Simulation summary

Calculations on the dissociation of adsorbed CH3NCCH into adsorbed CH2NCCH and H on the Al/Co-terminated CoAl(110) surface with r2SCAN+rVV10//rev-vdW-DF2 (remark: not checked against measurements; the slab's lower magnetic state isn't used) yield an energy change of the surface reaction, each species adsorbed on its own of -0.31 eV.
Calculations on a Ge atom (bonded to 1 Si at 2.41 Å and 3 Ge at 2.44 to 2.48 Å; 1.9 Å into the Si0.25Ge0.75 from the interface) in a stack of SiO2/Si0.25Ge0.75(001) stack (unstrained substrate) with HSE06 (remark: one small model of the interface; the alloy is an ordered stand-in) yield an IAO atomic charge of germanium in the electronic ground state of -0.06 e.
With ωB97M-V//ωB97X-D3(BJ), we obtain for the gas-phase dissociative electron attachment e⁻ + Mo(NtBu)2(NMe2) → Mo(NtBu)2⁻ + NMe2 (remark: not checked against measurements) a 0 K thermochemical threshold energy of 2.22 eV.
With r²SCAN, we obtain for an O atom (bonded to 2 Ga and 2 Zn; 3.36 Å from the defect) at an O vacancy (charge +2; the missing O was bonded to 2 Ga and 1 Zn; nearest metals Ga at 2.3 Å, Zn at 2.4 Å, Ga at 2.4 Å, Ga at 3.1 Å and In at 3.5 Å) in InGaZnO4 in the amorphous state (remark: not checked against measurements; a learned potential made the glass; without the cell's charged background, about 0.2 eV higher per unit of positive charge; with the core hole its sign may differ) an initial-state ΔBE(O 1s) vs. the O mean in the defect-free film of 1.00 eV and an initial-state O 1s core-level shift (CLS) from the same atom's binding energy in the pristine structure of 0.30 eV.
Calculations on the gas-phase ion-pair formation e⁻ + AlMe2(nBu) → AlMe2⁻ + nBu⁺ (rearranged) + e⁻ with PBE0-D3(BJ)//ωB97X-D3(BJ) (remark: not checked against measurements) yield a 0 K thermochemical threshold energy of 9.45 eV.
With transition-state theory on ωB97M-V//r2SCAN+rVV10, we obtain for HfCl4 adsorbed on fully H-covered 4H-SiC(0001) with one adatom on each top Si site (A = 0.98 nm² per cell) (remark: not checked against measurements; on the hexagonally stacked one of this polytype's two terraces) a log10 of the first-order rate constant for molecular desorption in s⁻¹ at 150 °C of 12.6.
Calculations on an O atom (bonded to 4 In; 2.54 Å from the defect) at an O vacancy holding two H (charge 0; as two H on metals; the missing O was bonded to 3 In; nearest metals In at 1.9 Å, In at 2.1 Å, In at 2.1 Å, In at 3.7 Å and In at 3.7 Å) in a-In-Ga-O (cation ratio In:Ga = 3:1) with r²SCAN (remark: not checked against measurements; a learned potential made the glass; with the core hole its sign may differ) yield an initial-state ΔBE(O 1s) vs. the O mean in the defect-free film of 0.09 eV and an initial-state O 1s core-level shift (CLS) from the same atom's binding energy in the pristine structure of 0.18 eV.
Calculations on the gas-phase reaction PF3 + H2O → PF2(OH) + HF with ωB97M-V//PBE0-D3(BJ) (remark: not checked against measurements) yield a reaction enthalpy change, ΔH_rxn (298 K) of 18.8 kJ mol⁻¹, a Gibbs free energy of reaction at 298 K and 1 bar of 19 kJ mol⁻¹, a Gibbs free energy of reaction at 500 K and 1 bar of 18 kJ mol⁻¹ and a Gibbs free energy of reaction at 700 K and 1 bar of 18 kJ mol⁻¹.
With ωB97X-D3(BJ), we obtain for gaseous SiH3(iBu) (name: isobutylsilane) a net atomic charge of silicon in the Hirshfeld scheme of 0.30 e, a net Hirshfeld charge on each monatomic H ligand of the central Si of -0.08 e and a Hirshfeld charge on the isobutyl ligand of -0.05 e.
With r2SCAN+rVV10, we obtain for wurtzite GaN with Mg on 8.33% of the cation sites and Ti on 8.33% of the cation sites ((0001) film at -2% biaxial strain, one quasi-random Ga40Mg4Ti4N48 cell) a V per cation of 22.36 Å^3, an axial ratio c/a of 1.668, a mean u parameter of 0.3730 and a σin-plane, mean (+ tensile, − compressive) of -8.7 GPa.
Calculations on the etch step (*N)Si(OH)3 + H2O(g) → *NH + Si(OH)4(g) (H2O breaking the last Si-N back bond; once the site has reacted with 2 H2O) on β-Si3N4(0001) passivated by 6.0 NH2 and 6.0 NH per nm² (surface area of 1.50 nm² per cell) with RPBE//r2SCAN+rVV10 (remark: r2SCAN+rVV10 missed its lab check on barriers) yield an E(TS) − E(adsorbed state) of 1.81 eV, a transition state energy with respect to the separated reactants of 1.66 eV and a reverse barrier from the adsorbed products of 2.72 eV.
With LAK on r2SCAN geometries, we obtain for an O atom (neighbours Zn at 1.97 Å (which has 4 O), In at 2.26 Å (5 O), In at 2.26 Å (4 O), In at 2.27 Å (6 O); 3.41 Å from the defect) at an O vacancy (charge +1; the missing O was bonded to 2 In and 1 Ga; nearest metals In at 1.9 Å, Ga at 2.2 Å, In at 2.2 Å, Zn at 3.8 Å and In at 3.9 Å) in amorphous oxide with a metal composition of In:Ga:Zn = 2:1:1 (remark: a learned potential made the glass; this form is never the stable one in HSE06) an integrated s spin density within the atom's PAW sphere of 0.003 electrons and an on-site p spin magnetisation within the PAW radius of 0.053 electrons.
Calculations on the Σ13 (320)[001] symmetric tilt grain boundary in L12 Al3Sc with r²SCAN (remark: a lower structure may exist) yield a nearest-neighbor Al-Al distance (shortest) of 2.52 Å, a shortest aluminum-scandium distance of 2.75 Å and a nearest-neighbor Sc-Sc distance (shortest) of 3.30 Å.
With PBE0-D3(BJ)//ωB97X-D3(BJ), we obtain for the gas-phase ligand exchange Pt(MeCp)(CH3)3 + AlH3 → PtH(CH3)3 + AlH2(MeCp) (remark: not checked against measurements) a TS enthalpy at 298 K relative to separated reactants (singlet pathway, step 1 of 2) of -4.1 kJ mol⁻¹.
Calculations on a gain peak (mostly the symmetric C-H stretch of CH3 bonded to O) in the infrared difference spectrum (after less before, reacting groups only, field normal to the surface, 20 cm-1 line width) of the step O-H* + SiPh(OMe)3 → O-SiPh(OMe)2* + MeOH on α-cristobalite SiO2(101) with a single-silanol density of 4.9 nm⁻² (in-plane cell area of 1.6 nm²) with r2SCAN+rVV10 (remark: not checked against measurements; the product may have lower forms) yield an IR intensity gain per cell, expressed as a single line of equal peak height of 26 km/mol.
Calculations on the reaction PH2C(CH3)3(g) → PHC(CH3)3* + H* (dissociative adsorption) at two bonded surface atoms (bare Ge and bare Ge) on otherwise hydrogen-covered germanium (110) surface (A = 1.36 nm² per surface cell) with HSE06-D3(BJ)//r2SCAN+rVV10 with a ωB97M-V cluster correction (remark: not checked against measurements) yield an adsorption energy before reaction (negative if bound) of -1.44 eV and an energy of the product relative to the separated reactants of -1.49 eV.
Calculations on the removal of one surface atom as Ni(g) on Ni(100) surface carrying 12.5 adsorbed nitrogen atoms per nm², with no termination before adsorption (surface area of 0.96 nm² per cell) with r2SCAN+rVV10 (remark: not checked against measurements; a lower structure may exist; a rebuilt layer, which a real surface needn't reach; an upper bound; its electronic state is in doubt; the slab may be too thin) yield a minimum removal energy over the sites sampled, any ligands coming from the surface of 5.82 eV.
Calculations on a Zn atom (bonded to 4 O at 1.85 to 2.05 Å) in amorphous In-Ga-Zn oxide (In:Ga:Zn = 2:1:2) (defect-free, quenched sample 2) with HSE06 on r2SCAN geometries (remark: such values missed their lab check; a learned potential made the glass) yield a nuclear quadrupole coupling constant C_Q of ⁶⁷Zn of -25.6 MHz.
With PBEsol ΔSCF on HSE06 geometries, we obtain for the mean line of the regular Si atoms inside the amorphous SiO2 in a stack of SiO2 on Si(001) (model 4) (remark: one small model of the interface; the frozen core made Si's shifts 12% too large in test molecules; includes this model's interface dipole) a Si 2p core-electron binding energy shift (ΔCEBE), with the average inside the silicon set to zero of 3.80 eV.
Calculations on titanium-doped tetragonal-phase Hf0.5Zr0.5O2 (P42/nmc), doping level 6.25% of cation sites (Hf15Zr15Ti2O64 SQS supercell, one configuration, matched to the polar phase's (111) plane at 0% biaxial strain, own lowest-energy orientation) with PBEsol (remark: not checked against measurements; the tetragonal cell is distorted, and is tetragonal only on average) yield an average high-frequency dielectric constant ε∞ of 5.42.
With RPBE, we obtain for trigonal BaSi2 (P-3m1) an a-axis length of 4.102 Å and a unit cell dimension c of 5.419 Å. Measurements on it find a = 4.061, c = 5.293 Å (polycrystal, powder XRD).
With r2SCAN+rVV10, we obtain for SiMe3F adsorbed on bare RuAl(110) (adsorbed as the whole molecule, 1.00 per square nanometre) (remark: at best metastable, as a reacted form is lower in r2SCAN+rVV10) an adsorption-induced deformation energy of the surface of 0.02 eV, a molecular deformation energy on adsorption of 0.03 eV, an adsorbate-slab interaction energy, excluding deformation energies of -0.69 eV and a nonlocal dispersion contribution to the adsorption energy of -0.36 eV.
Calculations on the aqueous cleavage of the Si-O bond of Si(CH3)2(CH2OC(O)(C(CH3)(=CH2)))-OCH2CH3 by OH⁻ (associative attack at 1 molar etchant, with 3 more water molecules included explicitly) with PBE0-D3(BJ)/SMD//B3LYP-D4 (remark: this method missed its lab check) yield a Gibbs energy of activation at 25 °C taken as the largest increase from the reactants or any preceding minimum of 65.1 kJ mol⁻¹ and a log10 of the Eyring rate constant per bond (s⁻¹) at 25 °C and 1 M etchant of 1.4.
With transition-state theory with Eckart tunneling on ωB97M-V//ωB97X-D3(BJ), we obtain for the ligand redistribution ZrF4(g) + Si2H6(g) → ZrHF3(g) + SiH3SiH2F(g) (remark: not checked against measurements) a log10(k∞/cm³ molecule⁻¹ s⁻¹) at 100 °C of -27.2, a log10(k∞/cm³ molecule⁻¹ s⁻¹) at 200 °C of -24.4, a log10(k∞/cm³ molecule⁻¹ s⁻¹) at 300 °C of -22.6 and a log10(k∞/cm³ molecule⁻¹ s⁻¹) at 400 °C of -21.3.